ZnO [R3m, #160], under uniaxial strain of +4.5% in the [0001] direction
functional: PET-OMat-S (machine-learned potential)
volume per atom: 12.6 Å3/atom
expt.: unstrained ZnO (P63mc): volume = 11.90 Å³/atom (293 K, diffraction)

PbCdTeO6 [P312, #149]
functional: r²SCAN0
computed bandgap energy: 3.45 eV